As measured, BeO (wurtzite, P63mc) has a band gap of 10.6 eV. LDA+U gives β-beryllium oxide a theoretical smallest valence-to-conduction band gap at the same k-point of 7.422 eV.
AM05 gives Al₈HfY₃ (P3m1, no. 156) (remark: doubtful: it includes the strain energy of another functional's geometry) a heat of formation of -0.49 eV/atom.
vdW-DF-cx gives Au₂Ni₄MnMgN₂ (I4/mmm, no. 139) ((100) plane strained biaxially by -2%) (remark: not the ground state) a net magnetization of 0.35 μ_B/atom.
Experiment gives unstrained BAs (zinc blende, F-43m) a highest zone-centre phonon of 698 cm⁻¹ (single crystal, 294 K, Raman spectroscopy). r2SCAN predicts that cubic BAs (F-43m) (+2% uniaxial strain along [001]) (remark: without LO-TO splitting) has an ω_max(Γ) of 691 cm-1.
HSE06 predicts that HfGe (Pnma, no. 62) has a volume of 18.2 Å³ per atom.
HISS+SOC gives AlIn₆As₆Sb (R3m, no. 160) (under 4 GPa) a volume of 26.4 Å³ per atom.
HSE06 gives SnCdS₂ (P4/mmm, no. 123) (with the lattice vectors of CdPbS₂) a wavenumber of the lowest-lying optical phonon at the Brillouin zone centre (negative if imaginary) of -79.57 cm-1.
r2SCAN+rVV10 gives CaPS₂Br (C2/m, no. 12) a theoretical smallest valence-to-conduction band gap at the same k-point of 0.657 eV.